Computed values

Calculations on neutral V_Sc (14-fold site) in Sc3Se in #1 (simulation box of 32 atoms) with DFT-r2SCAN yield an electronic density of states near the Fermi level (within about 0.4 eV) of 1.086 states/eV per atom.

With DFT-HSE06, we obtain for PtPdTeSe3 (010) in #7 (18.0 Å slab) a work function φ of 4.77 eV.

With PET-OMat-S (machine-learned potential), we obtain for FeCo3Pd2 in #156 (remark: without LO-TO splitting) an ω_max(Γ) of 285 cm-1.

Calculations on Sr_Y (site 3 of 3) in ordered Mg0.5Zn1.5Y in #164 (1-in-12 replacement) with DFT-PBEsol yield an electronic density of states near the Fermi level (within about 0.4 eV) of 0.523 states/eV per atom.

With DFT-r2SCAN, we obtain for Ti_W in ordered ZrW0.5Mo1.5 in #166 (1-in-4 replacement) a substitution energy of -0.02 eV.

With DD-RSH-CAM, we obtain for Te_P (site 2 of 2) in Ga3PAs2 in #156 (doped with 25% tellurium) (remark: doubtful) a M_tot per cell of 0.000 μ_B and a largest local spin magnetic moment μ_spin of 0.000 μ_B.

With DFT-r2SCAN, we obtain for Ge6TeSe5 (010) in #8 (11.9 Å slab) an EA of 4.13 eV.

Calculations on ThNF (10-10) in #166 (4.6 Å slab) with DFT-PBEsol yield a calculated E_g^dir of 1.206 eV. Measurements on bulk ThNF (R-3m) find a band gap of 3.0 eV (approximate experimental value).